Crystal; Symmetry; Method; Bulk modulus B [GPa]; observed
MnFePd6; P4/mmm; r2SCAN; 175; -
Ni2B; I4/mcm; r2SCAN; 277; bulk modulus 236.8 GPa (powder, high-pressure X-ray diffraction)
Cd3BeTe4; P-43m; r2SCAN+rVV10; 46; -
Li4V3OF11; P1; r2SCAN+U; 67; -
CuZnTe2; I-42d; r2SCAN+rVV10; 58; -
Ag2CuPS4; I-4; r2SCAN; 67; -
Ti2ReB2; P4/mbm; r2SCAN; 263; -
Ba3Sc2F12; P4/mbm; r2SCAN; 67; -
NaAsS2; P2_1/c; r2SCAN+rVV10; 23; -
TiSn2; Fddd; r2SCAN; 72; -
ScAsTe; Pnma; r2SCAN; 73; -
As2Te2Se; P21/c; r2SCAN; 15; -